{"compound": "barium strontium zirconium oxide (BaSrZr2O6)", "space_group": "Imm2", "system": "-1% biaxial strain in the (010) plane", "method": "rigid-ion Morse (force field)", "volume [Å³/atom]": 14.3}
{"compound": "MoS2Se2W", "space_group": "Pm", "method": "GFN1-xTB (tight binding)", "volume [Å³/atom]": 18.0}
{"compound": "scandium copper selenide (ScCu3Se3)", "space_group": "R-3", "method": "PET-OMAD-S (machine-learned potential)", "volume [Å³/atom]": 17.8}
{"compound": "LiRu2CuO6", "space_group": "R32", "method": "AM05", "volume [Å³/atom]": 9.9}
{"compound": "K2Hg3Ge2S8", "space_group": "C2", "system": "-1.5% uniaxial strain along [100]", "lab value": "unstrained K2Hg3Ge2S8 (C2): volume 25.76 Å³/atom (293 K, diffraction)", "method": "CHGNet 0.3.0 (machine-learned potential)", "volume [Å³/atom]": 27.9}
{"compound": "Sn2SSe", "space_group": "P21/c", "method": "DFT (LDA)", "volume [Å³/atom]": 24.4}
{"compound": "intermetallic NiAl5", "space_group": "C2/m", "system": "-4.5% uniaxial strain along [100]", "method": "DFT (r2SCAN)", "volume [Å³/atom]": 14.3}
{"compound": "intermetallic YScAuGa", "space_group": "P-43m", "system": "at 1.5 GPa", "method": "DFT (PBEsol)", "volume [Å³/atom]": 20.2}
{"compound": "Cu2As2O7", "space_group": "C2/m", "lab value": "Cu2As2O7 (C2/c): volume 12.40 Å³/atom (293 K, diffraction)", "method": "DFT (PBEsol)", "remark": "not the ground state", "volume [Å³/atom]": 12.4}
{"compound": "MnPdGe", "space_group": "P-62m", "lab value": "volume 15.17 Å³/atom (diffraction)", "method": "DFT (PBE)", "volume [Å³/atom]": 15.0}
{"compound": "fcc Al", "lab value": "volume 16.41 Å³/atom (diffraction)", "method": "DFT (PBE)", "volume [Å³/atom]": 16.4}
{"compound": "calcium iron oxide (CaFe2O4)", "space_group": "Cmcm", "system": "-2% uniaxial strain along [001]", "method": "SevenNet-0 (machine-learned potential)", "volume [Å³/atom]": 11.0}